Relaxed structures from a DFT study of interstitial Ti in Sc2O3 (Ia-3)

They can include metastable forms and reference structures, such as a clean host or a free molecule. Learned potentials proposed many of the starting structures, and made any amorphous part.

A periodic cell (O48Sc32Ti), relaxed in DD-RSH-CAM:
81
Lattice="0 0 -9.8336 0 9.8336 0 9.8336 0 0" pbc="T T T"
Sc 9.813 0.004 -9.823
Sc 0.004 4.927 -9.811
O 3.529 1.303 -8.899
O 6.267 3.604 -8.932
O 1.433 6.202 -8.896
O 8.42 8.551 -8.845
O 5.904 6.329 -8.55
O 3.958 8.461 -8.551
O 6.197 0.957 -8.463
O 8.896 1.431 -8.546
O 0.951 3.539 -8.528
O 3.626 3.98 -8.454
O 1.31 8.931 -8.482
O 8.55 5.903 -8.42
Sc 4.897 2.452 -7.739
Sc 0.121 7.394 -7.728
Sc 2.801 0.016 -7.38
Sc 7.727 0.12 -7.354
Sc 7.021 4.793 -7.395
Sc 2.114 4.898 -7.369
Ti 7.375 7.375 -7.375
Sc 0.018 2.463 -7.01
Sc 4.795 7.353 -7.021
O 1.289 0.934 -6.295
O 8.551 3.957 -6.286
O 3.605 5.817 -6.268
O 6.199 8.845 -6.328
O 3.965 1.375 -6.222
O 5.853 3.482 -6.202
O 0.958 6.287 -6.198
O 8.846 8.421 -6.198
O 1.388 3.611 -5.85
O 6.33 6.198 -5.904
O 3.483 8.546 -5.853
O 8.483 1.31 -5.818
Sc 2.46 2.093 -4.909
Sc 7.381 2.801 -4.9
Sc 0.007 4.908 -4.909
Sc 4.938 4.911 -4.928
Sc 2.454 7.009 -4.897
Sc 4.91 9.822 -4.937
Sc 9.823 9.811 -4.91
Sc 7.354 7.728 -4.796
O 6.296 1.289 -3.981
O 3.542 3.618 -3.977
O 8.463 6.197 -3.957
O 1.377 8.527 -3.965
O 0.938 1.375 -3.618
O 8.899 3.527 -3.613
O 3.982 6.293 -3.626
O 5.818 8.481 -3.605
O 3.618 0.938 -3.541
O 6.222 3.965 -3.539
O 1.304 5.85 -3.528
O 8.546 8.895 -3.483
Sc 4.91 2.458 -2.822
Sc 0.016 7.369 -2.802
Sc 2.093 0.006 -2.46
Sc 7.009 0.018 -2.452
Sc 2.821 4.909 -2.457
Sc 7.74 4.896 -2.463
Sc 0.006 2.456 -2.093
Sc 4.899 7.38 -2.114
O 8.527 0.95 -1.376
O 1.297 3.977 -1.374
O 6.203 5.853 -1.432
O 3.611 8.898 -1.388
O 5.85 1.388 -1.302
O 3.978 3.541 -1.298
O 8.932 6.267 -1.311
O 0.934 8.454 -1.29
O 3.539 6.221 -0.95
O 6.287 8.55 -0.958
O 1.375 1.297 -0.938
O 8.454 3.625 -0.935
Sc 7.396 7.021 -0.12
Sc 4.909 0.005 -0.007
Sc 7.37 2.113 -0.016
Sc 2.457 2.821 -0.007
Sc 4.927 4.937 -0.004
Sc 2.463 7.739 -0.019

A periodic cell (O48Sc32Ti, charge -1, net moment 1 μB), relaxed in DD-RSH-CAM:
81
Lattice="0 0 -9.8336 0 9.8336 0 9.8336 0 0" pbc="T T T"
Sc 4.936 4.934 -9.826
Sc 9.826 4.935 -9.815
Sc 4.926 9.821 -9.823
Sc 9.816 9.826 -9.814
O 3.531 1.302 -8.896
O 6.275 3.596 -8.932
O 1.43 6.196 -8.897
O 8.474 8.542 -8.861
O 8.897 1.429 -8.553
O 3.941 8.464 -8.555
O 6.193 0.973 -8.465
O 0.95 3.534 -8.531
O 3.625 3.974 -8.454
O 8.541 5.887 -8.472
O 5.888 6.275 -8.542
O 1.318 8.931 -8.473
Sc 4.905 2.458 -7.737
Sc 0.091 7.374 -7.716
Sc 2.799 0.016 -7.38
Sc 7.715 0.091 -7.374
Sc 7.033 4.823 -7.375
Sc 2.116 4.899 -7.369
Ti 7.375 7.375 -7.375
Sc 0.011 2.457 -7.011
Sc 4.825 7.373 -7.033
O 1.291 0.941 -6.295
O 8.556 3.942 -6.284
O 3.598 5.816 -6.276
O 6.207 8.861 -6.276
O 3.965 1.381 -6.218
O 5.852 3.485 -6.195
O 0.974 6.284 -6.193
O 8.862 8.474 -6.207
O 1.385 3.612 -5.854
O 6.276 6.207 -5.888
O 3.486 8.553 -5.852
O 8.475 1.317 -5.817
Sc 2.459 2.097 -4.908
Sc 7.38 2.799 -4.9
Sc 4.934 4.923 -4.936
Sc 9.823 4.926 -4.926
Sc 2.459 7.01 -4.905
Sc 4.922 9.813 -4.934
Sc 9.814 9.815 -4.921
Sc 7.375 7.715 -4.826
O 6.296 1.291 -3.975
O 3.536 3.617 -3.974
O 1.383 8.53 -3.966
O 8.465 6.193 -3.942
O 0.942 1.381 -3.617
O 8.896 3.53 -3.613
O 3.976 6.295 -3.624
O 5.818 8.473 -3.597
O 3.618 0.942 -3.534
O 6.218 3.966 -3.534
O 1.303 5.854 -3.53
O 8.553 8.896 -3.486
Sc 4.909 2.457 -2.819
Sc 0.015 7.369 -2.8
Sc 2.096 0.007 -2.459
Sc 7.011 0.01 -2.458
Sc 2.818 4.908 -2.457
Sc 7.739 4.904 -2.457
Sc 0.007 2.457 -2.096
Sc 4.9 7.38 -2.116
O 8.531 0.949 -1.381
O 1.298 3.973 -1.38
O 6.196 5.852 -1.43
O 3.612 8.894 -1.386
O 5.853 1.385 -1.302
O 3.974 3.535 -1.298
O 8.932 6.275 -1.318
O 0.941 8.453 -1.291
O 3.533 6.216 -0.95
O 6.285 8.555 -0.974
O 1.381 1.298 -0.942
O 8.453 3.624 -0.941
Sc 7.375 7.033 -0.089
Sc 7.37 2.115 -0.015
Sc 2.457 2.818 -0.008
Sc 2.458 7.738 -0.011

A periodic cell (O48Sc32Ti, charge -2), relaxed in DD-RSH-CAM with forces of up to 0.26 eV/Å left:
81
Lattice="0 0 -9.8336 0 9.8336 0 9.8336 0 0" pbc="T T T"
Sc 4.94 4.931 -9.821
Sc 9.825 4.937 -9.821
Sc 4.965 9.786 -9.784
Sc 9.816 9.82 -9.808
O 3.535 1.297 -8.892
O 6.278 3.594 -8.938
O 1.425 6.191 -8.899
O 8.501 8.526 -8.878
O 8.9 1.428 -8.559
O 3.914 8.457 -8.555
O 6.194 1.001 -8.456
O 0.954 3.524 -8.539
O 3.623 3.973 -8.459
O 8.528 5.865 -8.514
O 5.87 6.247 -8.529
O 1.321 8.939 -8.469
Sc 4.906 2.465 -7.738
Sc 0.058 7.346 -7.705
Sc 2.799 0.017 -7.381
Sc 7.712 0.068 -7.395
Sc 2.119 4.897 -7.368
Ti 7.38 7.367 -7.369
Sc 7.044 4.859 -7.346
Sc 0.012 2.45 -7.009
Sc 4.849 7.395 -7.038
O 1.296 0.942 -6.29
O 8.554 3.907 -6.295
O 3.594 5.806 -6.277
O 3.963 1.39 -6.21
O 5.851 3.491 -6.19
O 1.009 6.294 -6.196
O 8.882 8.513 -6.222
O 6.223 8.879 -6.25
O 1.379 3.619 -5.858
O 6.234 6.222 -5.865
O 8.474 1.323 -5.807
O 3.489 8.556 -5.849
Sc 9.775 4.973 -4.974
Sc 2.455 2.108 -4.911
Sc 7.381 2.797 -4.897
Sc 4.928 4.925 -4.936
Sc 2.463 7.01 -4.904
Sc 7.403 7.704 -4.859
Sc 4.929 9.808 -4.933
Sc 9.812 9.82 -4.927
O 6.29 1.291 -3.974
O 3.527 3.616 -3.967
O 1.393 8.54 -3.961
O 8.456 6.196 -3.908
O 0.95 1.386 -3.616
O 8.891 3.535 -3.619
O 3.973 6.29 -3.621
O 5.811 8.47 -3.594
O 3.618 0.947 -3.53
O 6.211 3.961 -3.524
O 1.297 5.859 -3.535
O 8.56 8.898 -3.491
Sc 4.91 2.456 -2.809
Sc 0.018 7.366 -2.796
Sc 2.108 0.004 -2.455
Sc 7.012 0.007 -2.465
Sc 2.807 4.912 -2.461
Sc 7.739 4.905 -2.451
Sc 0.005 2.46 -2.109
Sc 4.899 7.38 -2.118
O 8.539 0.952 -1.391
O 1.299 3.965 -1.388
O 6.191 5.848 -1.427
O 3.619 8.891 -1.38
O 5.856 1.38 -1.299
O 3.968 3.529 -1.298
O 8.942 6.276 -1.322
O 0.942 8.459 -1.292
O 3.523 6.21 -0.953
O 6.29 8.554 -1
O 1.385 1.297 -0.946
O 8.459 3.62 -0.942
Sc 7.354 7.038 -0.066
Sc 7.368 2.116 -0.018
Sc 2.46 2.808 -0.005
Sc 2.451 7.737 -0.009

A periodic cell (O48Sc32Ti, net moment 2 μB), relaxed in DD-RSH-CAM:
81
Lattice="0 0 -9.8336 0 9.8336 0 9.8336 0 0" pbc="T T T"
Sc 0 4.921 -9.824
Sc 4.928 4.923 -9.827
Sc 4.922 9.829 -9.824
Sc 9.819 9.832 -9.82
O 3.531 1.3 -8.894
O 6.277 3.6 -8.928
O 1.425 6.2 -8.894
O 8.466 8.528 -8.861
O 8.898 1.422 -8.552
O 6.193 0.966 -8.462
O 0.949 3.538 -8.534
O 3.627 3.977 -8.454
O 8.543 5.902 -8.471
O 5.893 6.297 -8.539
O 3.947 8.459 -8.546
O 1.312 8.918 -8.468
Sc 4.906 2.456 -7.734
Sc 0.124 7.369 -7.732
Sc 2.799 0.022 -7.379
Sc 7.715 0.097 -7.373
Sc 7.034 4.817 -7.376
Sc 2.117 4.893 -7.37
Ti 7.375 7.374 -7.374
Sc 0.01 2.459 -7.015
Sc 4.792 7.378 -7.016
O 1.289 0.938 -6.295
O 8.555 3.948 -6.287
O 3.603 5.83 -6.282
O 6.206 8.846 -6.278
O 3.967 1.377 -6.215
O 5.852 3.492 -6.196
O 0.969 6.289 -6.203
O 8.857 8.452 -6.21
O 1.385 3.614 -5.855
O 6.284 6.22 -5.888
O 3.491 8.548 -5.855
O 8.473 1.313 -5.822
Sc 2.459 2.099 -4.908
Sc 7.379 2.799 -4.903
Sc 4.93 4.916 -4.93
Sc 9.828 4.918 -4.925
Sc 2.453 7.012 -4.898
Sc 4.916 9.827 -4.925
Sc 9.823 9.825 -4.921
Sc 7.363 7.723 -4.781
O 6.295 1.289 -3.974
O 3.538 3.619 -3.974
O 8.453 6.201 -3.951
O 1.38 8.532 -3.969
O 0.939 1.376 -3.62
O 8.896 3.532 -3.617
O 3.976 6.296 -3.623
O 5.83 8.47 -3.594
O 3.619 0.941 -3.536
O 6.216 3.97 -3.535
O 1.298 5.854 -3.533
O 8.543 8.889 -3.498
Sc 4.91 2.46 -2.816
Sc 0.022 7.371 -2.804
Sc 2.098 0.006 -2.459
Sc 2.817 4.909 -2.457
Sc 7.738 4.893 -2.465
Sc 7.012 0.022 -2.45
Sc 0.007 2.455 -2.099
Sc 4.893 7.378 -2.111
O 8.533 0.945 -1.381
O 1.296 3.974 -1.379
O 6.207 5.859 -1.418
O 3.617 8.895 -1.383
O 5.853 1.383 -1.298
O 3.977 3.539 -1.296
O 8.919 6.278 -1.321
O 0.941 8.451 -1.291
O 6.296 8.547 -0.965
O 1.379 1.295 -0.941
O 8.454 3.625 -0.941
O 3.537 6.215 -0.947
Sc 7.387 7.025 -0.135
Sc 7.371 2.115 -0.013
Sc 2.457 2.815 -0.007
Sc 2.464 7.736 -0.018

A periodic cell (O48Sc32Ti, charge +1, net moment 1 μB), relaxed in DD-RSH-CAM with forces of up to 0.11 eV/Å left:
81
Lattice="0 0 -9.8336 0 9.8336 0 9.8336 0 0" pbc="T T T"
O 3.542 1.293 -8.902
O 6.289 3.607 -8.928
O 1.434 6.196 -8.902
O 8.435 8.524 -8.854
O 8.906 1.408 -8.555
O 6.211 0.955 -8.465
O 0.959 3.531 -8.541
O 3.639 3.973 -8.463
O 5.923 6.339 -8.547
O 3.961 8.448 -8.548
O 1.316 8.91 -8.479
O 8.559 5.909 -8.432
Sc 4.91 2.447 -7.741
Sc 0.171 7.372 -7.747
Sc 2.81 0.018 -7.386
Sc 7.731 0.119 -7.377
Sc 7.036 4.78 -7.387
Sc 2.126 4.882 -7.378
Ti 7.385 7.367 -7.382
Sc 0.025 2.454 -7.022
Sc 4.765 7.36 -7.017
O 1.296 0.926 -6.301
O 8.557 3.945 -6.298
O 3.62 5.823 -6.285
O 6.209 8.825 -6.332
O 3.976 1.369 -6.223
O 5.864 3.491 -6.208
O 0.974 6.285 -6.215
O 8.847 8.396 -6.217
O 1.394 3.607 -5.862
O 6.335 6.209 -5.909
O 3.502 8.537 -5.863
O 8.48 1.292 -5.837
Sc 2.468 2.093 -4.916
Sc 7.387 2.79 -4.907
Sc 0.013 4.9 -4.921
Sc 4.935 4.898 -4.924
Sc 2.458 7.003 -4.898
Sc 0.007 9.819 -4.917
Sc 4.915 9.829 -4.928
Sc 7.364 7.721 -4.761
O 6.302 1.281 -3.986
O 3.553 3.613 -3.983
O 8.461 6.196 -3.962
O 1.385 8.523 -3.977
O 0.945 1.362 -3.629
O 8.906 3.521 -3.626
O 3.988 6.287 -3.632
O 5.839 8.467 -3.61
O 3.629 0.93 -3.55
O 6.227 3.96 -3.546
O 1.308 5.845 -3.539
O 8.55 8.882 -3.505
Sc 4.919 2.451 -2.823
Sc 0.034 7.363 -2.811
Sc 7.021 0.02 -2.454
Sc 2.826 4.902 -2.463
Sc 7.748 4.88 -2.476
Sc 2.109 9.831 -2.468
Sc 0.016 2.448 -2.107
Sc 4.902 7.371 -2.119
O 8.543 0.94 -1.384
O 1.306 3.97 -1.38
O 6.219 5.85 -1.426
O 3.627 8.889 -1.391
O 5.863 1.379 -1.304
O 3.991 3.539 -1.301
O 8.931 6.267 -1.321
O 0.948 8.445 -1.298
O 3.551 6.21 -0.954
O 6.309 8.537 -0.968
O 1.383 1.286 -0.947
O 8.467 3.619 -0.944
Sc 7.406 7.013 -0.17
Sc 0.001 0.002 -0.007
Sc 7.383 2.109 -0.023
Sc 2.468 2.807 -0.015
Sc 0.02 4.905 -0.001
Sc 4.929 4.915 -0.012
Sc 2.478 7.73 -0.033
Sc 4.922 9.832 -0.009

A periodic cell (O48Sc32Ti, net moment 2 μB), relaxed in HSE06 with forces of up to 0.12 eV/Å left:
81
Lattice="0 0 -9.8336 0 9.8336 0 9.8336 0 0" pbc="T T T"
Sc 9.813 0 -9.819
Sc 0.003 4.921 -9.818
Sc 4.927 4.93 -9.831
Sc 4.922 9.832 -9.823
O 3.524 1.297 -8.901
O 6.276 3.601 -8.935
O 1.437 6.199 -8.898
O 8.453 8.53 -8.858
O 8.901 1.435 -8.555
O 3.95 8.453 -8.552
O 6.192 0.965 -8.453
O 0.95 3.53 -8.536
O 3.628 3.986 -8.45
O 8.542 5.902 -8.459
O 5.896 6.307 -8.541
O 1.313 8.926 -8.468
Sc 4.897 2.456 -7.74
Sc 0.136 7.374 -7.736
Sc 2.804 0.023 -7.382
Sc 7.722 0.109 -7.367
Sc 7.029 4.806 -7.381
Sc 2.112 4.891 -7.367
Ti 7.374 7.373 -7.375
Sc 0.018 2.457 -7.01
Sc 4.781 7.375 -7.013
O 1.288 0.929 -6.298
O 8.559 3.95 -6.296
O 3.603 5.823 -6.28
O 6.208 8.846 -6.29
O 3.967 1.384 -6.213
O 5.848 3.48 -6.195
O 0.966 6.295 -6.198
O 8.853 8.439 -6.208
O 6.296 6.218 -5.892
O 3.478 8.549 -5.85
O 8.473 1.315 -5.814
O 1.391 3.618 -5.848
Sc 2.456 2.098 -4.91
Sc 7.382 2.804 -4.9
Sc 4.937 4.914 -4.928
Sc 9.827 4.918 -4.925
Sc 2.451 7.007 -4.889
Sc 4.914 9.827 -4.932
Sc 9.821 9.818 -4.921
Sc 7.358 7.727 -4.768
O 6.296 1.29 -3.983
O 3.533 3.62 -3.979
O 8.447 6.194 -3.953
O 1.387 8.536 -3.967
O 0.937 1.378 -3.621
O 8.904 3.526 -3.619
O 3.983 6.3 -3.625
O 5.82 8.472 -3.593
O 3.62 0.937 -3.533
O 6.214 3.968 -3.528
O 1.295 5.845 -3.526
O 8.546 8.893 -3.485
Sc 4.908 2.459 -2.817
Sc 0.024 7.367 -2.81
Sc 2.098 0.006 -2.456
Sc 7.008 0.029 -2.451
Sc 2.82 4.909 -2.458
Sc 7.741 4.885 -2.465
Sc 0.007 2.456 -2.099
Sc 4.892 7.38 -2.106
O 8.535 0.946 -1.387
O 1.296 3.977 -1.383
O 6.204 5.854 -1.43
O 3.622 8.902 -1.388
O 5.846 1.389 -1.297
O 3.978 3.535 -1.294
O 8.929 6.276 -1.322
O 0.932 8.449 -1.291
O 6.302 8.554 -0.962
O 1.382 1.294 -0.937
O 8.454 3.625 -0.933
O 3.528 6.214 -0.948
Sc 7.391 7.021 -0.147
Sc 7.366 2.112 -0.016
Sc 2.46 2.816 -0.006
Sc 2.464 7.742 -0.026

A periodic cell (O48Sc32Ti, charge +3, net moment 1 μB), relaxed in HSE06:
81
Lattice="0 0 -9.8336 0 9.8336 0 9.8336 0 0" pbc="T T T"
Sc 7.357 7.036 -9.822
Sc 4.918 9.826 -9.832
O 6.233 3.554 -8.971
O 3.533 1.279 -8.896
O 1.404 6.227 -8.897
O 8.502 8.546 -8.914
O 5.836 6.244 -8.552
O 8.893 1.38 -8.538
O 0.932 3.529 -8.538
O 4.006 8.429 -8.533
O 1.357 8.963 -8.518
O 6.218 0.904 -8.433
O 3.613 3.964 -8.446
O 8.539 5.896 -8.202
Sc 0.148 7.523 -7.901
Sc 4.879 2.404 -7.746
Sc 6.85 4.763 -7.532
Sc 2.123 4.889 -7.396
Sc 2.839 9.832 -7.376
Sc 7.71 9.818 -7.394
Sc 0.023 2.403 -7.04
Sc 4.927 7.389 -7.042
O 1.28 0.892 -6.31
O 3.646 5.867 -6.303
O 6.199 8.91 -6.251
O 3.97 1.377 -6.21
O 5.856 3.508 -6.233
O 8.563 4.095 -6.234
O 0.817 6.226 -6.188
O 8.847 8.195 -6.212
Ti 8.666 6.078 -6.085
O 8.449 1.266 -5.872
O 1.444 3.557 -5.875
O 6.549 6.206 -5.906
O 3.531 8.532 -5.856
Sc 4.879 0.035 -4.905
Sc 2.489 2.056 -4.915
Sc 7.357 2.789 -4.896
Sc 4.913 4.883 -4.899
Sc 2.507 7.033 -4.894
Sc 0.019 9.832 -4.89
Sc 7.219 7.894 -4.771
Sc 0.292 4.619 -4.626
O 8.519 6.182 -4.102
O 6.306 1.298 -3.973
O 3.531 3.631 -3.99
O 1.381 8.53 -3.986
O 0.926 1.382 -3.637
O 8.874 3.469 -3.563
O 4.021 6.306 -3.638
O 5.781 8.511 -3.561
O 3.621 0.949 -3.52
O 6.215 3.979 -3.535
O 1.354 5.868 -3.473
O 8.518 8.889 -3.515
Sc 4.917 2.45 -2.798
Sc 0.022 7.388 -2.795
Sc 2.117 9.829 -2.457
Sc 7.005 0.032 -2.411
Sc 2.857 4.909 -2.429
Sc 7.711 4.889 -2.409
Sc 0.001 2.425 -2.062
Sc 4.914 7.371 -2.078
O 8.54 0.943 -1.383
O 1.281 3.986 -1.389
O 6.213 5.853 -1.385
O 3.632 8.89 -1.386
O 5.856 1.378 -1.285
O 3.963 3.514 -1.296
O 8.879 6.296 -1.271
O 0.946 8.438 -1.305
O 1.396 1.29 -0.957
O 8.44 3.633 -0.895
O 3.535 6.205 -0.948
O 6.317 8.528 -0.91
Sc 0.012 0.032 -0.041
Sc 7.374 2.071 -0.003
Sc 2.46 2.792 -0.004
Sc 0.029 4.893 -0.005
Sc 4.876 4.899 -0.038
Sc 2.507 7.74 -0.04

A periodic cell (O48Sc32Ti, charge +3, net moment 1 μB), relaxed in DD-RSH-CAM with forces of up to 0.15 eV/Å left:
81
Lattice="0 0 -9.8336 0 9.8336 0 9.8336 0 0" pbc="T T T"
Sc 2.461 2.794 -9.828
Sc 7.357 7.033 -9.83
O 6.23 3.552 -8.963
O 3.539 1.28 -8.893
O 1.394 6.229 -8.89
O 8.5 8.546 -8.919
O 5.834 6.245 -8.552
O 8.89 1.374 -8.534
O 0.934 3.541 -8.526
O 3.611 3.964 -8.451
O 4.005 8.433 -8.533
O 1.36 8.958 -8.522
O 6.219 0.908 -8.44
O 8.536 5.906 -8.206
Sc 0.144 7.529 -7.905
Sc 4.875 2.407 -7.742
Sc 6.847 4.769 -7.534
Sc 2.128 4.889 -7.391
Sc 2.836 9.831 -7.378
Sc 7.71 9.822 -7.394
Sc 0.028 2.402 -7.039
Sc 4.922 7.387 -7.041
O 1.282 0.891 -6.304
O 3.641 5.872 -6.292
O 3.966 1.368 -6.214
O 5.861 3.516 -6.236
O 8.555 4.101 -6.22
O 0.81 6.216 -6.196
O 8.841 8.2 -6.216
O 6.199 8.91 -6.25
Ti 8.653 6.092 -6.097
O 8.459 1.27 -5.878
O 1.437 3.554 -5.869
O 6.544 6.209 -5.909
O 3.538 8.528 -5.861
Sc 0.019 0.002 -4.885
Sc 4.877 0.035 -4.903
Sc 2.491 2.056 -4.917
Sc 7.358 2.784 -4.895
Sc 4.908 4.878 -4.899
Sc 2.511 7.034 -4.89
Sc 7.218 7.899 -4.774
Sc 0.288 4.624 -4.63
O 8.53 6.189 -4.107
O 6.298 1.301 -3.969
O 3.537 3.625 -3.984
O 1.372 8.521 -3.983
O 0.934 1.373 -3.631
O 8.883 3.473 -3.56
O 4.02 6.295 -3.635
O 5.788 8.516 -3.558
O 3.618 0.952 -3.522
O 6.224 3.977 -3.546
O 1.358 5.864 -3.481
O 8.515 8.885 -3.521
Sc 4.92 2.453 -2.801
Sc 0.023 7.387 -2.79
Sc 2.119 9.824 -2.458
Sc 7.01 0.036 -2.412
Sc 2.854 4.909 -2.427
Sc 7.712 4.882 -2.407
Sc 0.003 2.418 -2.062
Sc 4.913 7.371 -2.083
O 8.538 0.944 -1.374
O 1.287 3.976 -1.379
O 6.216 5.854 -1.382
O 3.63 8.886 -1.378
O 5.857 1.374 -1.288
O 3.959 3.516 -1.299
O 8.873 6.286 -1.278
O 0.949 8.447 -1.307
O 1.398 1.292 -0.956
O 3.543 6.206 -0.951
O 8.449 3.627 -0.899
O 6.311 8.525 -0.914
Sc 0.014 0.034 -0.041
Sc 7.374 2.076 -0.005
Sc 0.031 4.892 -0.009
Sc 4.877 4.897 -0.039
Sc 2.504 7.734 -0.042
Sc 4.918 9.828 -0.001
